DFT results

Q: What does r²SCAN+rVV10 give for the (001) surface of PbZrO4 (I41/a)?
A: The ionization energy is 7.50 eV.

Task: estimate the r2SCAN result for LaCoO3 (R-3c).
Answer: density 7.41 g/cm³
Experiment gives LaCoO3 (R-3c) a density of 7280 kg/m³ (298 K, from lattice constants).

Task: estimate the PBEsol, harmonic result for ordered PbTe₀.₅Se₀.₅ (R3̄m, no. 166) (element: Te).
Answer: lowest optical phonon at Γ (negative if imaginary) by PBEsol 46 cm⁻¹, highest phonon at Γ without the LO shift by PBEsol 123 cm⁻¹, lowest phonon among the waves that double the cell (negative if imaginary) by PBEsol 28 cm⁻¹, most imaginary phonon (negative, or 0 if there is none) by PBEsol 0 cm⁻¹, top of the phonon spectrum by PBEsol 139 cm⁻¹ and mean phonon frequency by PBEsol 75 cm⁻¹

Q: What does r2SCAN give for the Li₂CdTiO₄(001) surface (I4̄2m, no. 121)?
A: The ionization energy is 4.90 eV.

Q: What does r2SCAN give for SrGe2 (I41/amd) (no spin)?
A: The bulk modulus is 48 GPa.

Q: What does Boltzmann equation in r²SCAN give for Bi₃InS₆ (P2₁/m, no. 11) (temperature: 300)?
A: The mean lattice thermal conductivity at 300 K by the Boltzmann equation in r2SCAN is 0.92 W/(m K), the lattice thermal conductivity in r2SCAN with dispersion forces at 300 K in the worst direction is 0.431 W/(m K), the ratio of the best direction's lattice thermal conductivity to the worst's at 300 K by the Boltzmann equation in r2SCAN is 3.59, the mean width of the phonons, as a share of their frequency, in r2SCAN with dispersion forces at 300 K is 5.9 % and the share of the lattice thermal conductivity that is tunnelling between modes at 300 K by the Boltzmann equation in r2SCAN is 29.93 %.

Q: What does r²SCANh give for MgMnTe₂ (P4̄m2, no. 115)?
A: The calculated band gap is 3.29 eV.

Task: estimate the r2SCAN result for MgPdF₆ (R3̄, no. 148).
Answer: volume 12.0 Å³/atom
Experiment gives it a volume of 12.06 Å³/atom (diffraction).

Q: What does HSE06 give for In₇Te₁₀ (R32, no. 155)?
A: The calculated band gap is 1.77 eV.

Task: estimate the r2SCAN result for Fe₃Ga₄ (C2/m, no. 12).
Answer: largest atomic moment 2.54 μB, magnetisation 0.00 T, size of the spin polarisation at Fermi level 0.00 % and lead of parallel spins over the best other order -9 meV per magnetic atom
Measurements on Fe3Ga4 (C2/m) find an ordered moment of 1.5 μB (base-centered monoclinic, for Fe, SQUID magnetometry) and a net moment of 0.643 μB/atom (at a low temperature, from the saturation magnetisation, on a single crystal).

Task: estimate the HSE06+D3 result for cinnabar-type HgSe (P3221).
Answer: highest vibration at Γ, without the longitudinal shift, in HSE06 226 cm⁻¹, scattering efficiency of the strongest Raman line above 50 cm⁻¹ in HSE06 18349.5 10⁻⁹ per cm and steradian, share of the strongest Raman line in the spectrum's area, in HSE06 71 %, scattering efficiency of all the Raman lines above 50 cm⁻¹, longitudinal ones aside, in HSE06 25794.4 10⁻⁹ per cm and steradian and frequency of the strongest Raman line in HSE06 150 cm⁻¹
Measurements on HgSe (F-43m) find a highest zone-centre phonon of 133 cm⁻¹ (90 K, Raman scattering).

Q: What does r2SCAN give for benitoite-type BaSi₄O₉?
A: The density is 3.80 g/cm³, the energy above competing phases is 10 meV/atom and the cohesive energy is 6.38 eV/atom.

Q: What does r²SCAN+U give for NiSnF₄ (P1̄, no. 2)?
A: The free path beyond which half of the heat is carried at 300 K by the Boltzmann equation in r2SCAN+U is 3.5 nm and the share of the heat-carrying phonons' scattering that is by four-phonon collisions at 300 K by the Boltzmann equation in r2SCAN+U is 21.0 %.

Task: estimate the r²SCAN+U result for FeGeSbO₆ (P4₂nm, no. 102) (remark: without LO-TO splitting).
Answer: top optical phonon 797 cm-1

Task: estimate the r2SCAN result for ZrFeSi (Pnma, no. 62).
Answer: shear modulus 97 GPa and Young's modulus 240 GPa

Q: What does r2SCAN give for the LuPt₂Si₂(102) surface (I4/mmm, no. 139)?
A: The surface energy is 1.31 J/m2.

Q: What does r²SCAN, for the best-conducting or the mean polarisation give for CoSnSi (F4̄3m, no. 216) (remark: above a zero of ε1 at 1.46 eV that is too damped to count)?
A: The energy of the lowest plasmon for the best-conducting or the mean polarisation is 17.00 eV.

Task: estimate the Boltzmann equation in the hybrid HSE06 result for LiBeP (P4/nmm, no. 129).
Answer: share of the lattice thermal conductivity that is tunnelling between modes at 300 K by the Boltzmann equation in HSE06 2.91 %, ratio of the best direction's lattice thermal conductivity to the worst's at 300 K by the Boltzmann equation in HSE06 2.14, lattice thermal conductivity in its worst direction at 300 K by the Boltzmann equation in HSE06 5.29 W/(m K), mean width of the phonons, as a share of their frequency, at 300 K by the Boltzmann equation in HSE06 2.04 % and mean lattice thermal conductivity in HSE06 at 300 K 9.3 W/(m K)

Q: What does Boltzmann equation in r²SCAN+U, with V's mass set to 16 give for VB₂O₄ (C2/c, no. 15) (temperature: 300, mass of: V, mass: 16.0) (remark: without scattering by spins)?
A: The mean lattice thermal conductivity at 300 K by the Boltzmann equation in r2SCAN+U, with one element's mass changed is 56.93 W/(m K), the lattice thermal conductivity in its best direction at 300 K by the Boltzmann equation in r2SCAN+U, with one element's mass changed is 78.09 W/(m K), the lattice thermal conductivity in its worst direction at 300 K by the Boltzmann equation in r2SCAN+U, with one element's mass changed is 43.31 W/(m K), the ratio of the best direction's lattice thermal conductivity to the worst's at 300 K by the Boltzmann equation in r2SCAN+U, with one element's mass changed is 1.80, the mean lattice thermal conductivity with one isotope of each element at 300 K by the Boltzmann equation in r2SCAN+U, with one element's mass changed is 57.95 W/(m K) and the lattice thermal conductivity along a at 300 K by the Boltzmann equation in r2SCAN+U, with one element's mass changed is 47.97 W/(m K).

Task: estimate the r2SCAN result for V₆MoMn (R3̄m, no. 166).
Answer: largest atomic moment 2.39 μB, magnetisation 0.00 T and size of the spin polarisation at Fermi level 6 %

Task: estimate the r²SCAN+rVV10 result for CuMg₂InS₄ (I4̄2m, no. 121).
Answer: lattice thermal conductivity along a at 300 K by the Boltzmann equation in r2SCAN 9.35 W/(m K), lattice thermal conductivity along b at 300 K by the Boltzmann equation in r2SCAN 9.35 W/(m K), lattice thermal conductivity along c at 300 K by the Boltzmann equation in r2SCAN 7.04 W/(m K), free path beyond which half of the heat is carried at 300 K by the Boltzmann equation in r2SCAN 111.6 nm, mean lattice thermal conductivity with one isotope of each element at 300 K by the Boltzmann equation in r2SCAN 8.65 W/(m K) and share of the heat-carrying phonons' scattering that is by four-phonon collisions in r2SCAN with dispersion forces at 300 K 16.5 %

Q: What does r2SCAN give for the NbPd₇(110) surface (Cmmm, no. 65)?
A: The work function is 4.63 eV.

Task: estimate the derived from Berry phases for the Born charges (r²SCAN+U) result for VO (vanadium(II) oxide) (Pmmn, no. 59).
Answer: largest principal Born charge of V 2.22 e

Task: estimate the r2SCAN result for AuScSe2 (R-3m).
Answer: net moment 0.00 μB/atom